Simulation summary

PBEsol gives YScInN3 in Imm2 (biaxial ε_∥ = -2.4%, (001) plane) a distance from Y to its farthest first-shell neighbor of 2.361 Å and a (001) out-of-plane strain of 1.606 %. PET-OMat-S (machine-learned potential) predicts that Ba2HgTeO6 in Fm-3m has a volume per atom of 15.8 Å³ per atom. MACE-MPA-0 (machine-learned potential) gives rutile GeO2 in P42/mnm (+0.8% biaxial strain in the (001) plane) a volume per atom of 9.8 Å³ per atom. Experiment gives unstrained GeO2 (P42/mnm) a volume of 9.22 Å³/atom (diffraction). LDA predicts that MnTiO2Br2 in Pmm2 (+2% uniaxial strain parallel to [100]) has a maximum spin magnetic moment on a single atom of 3.899 μB, a strain energy per atom of 2.901 meV/atom and a uniaxial stress (+ tensile, − compressive) of 2.626 GPa.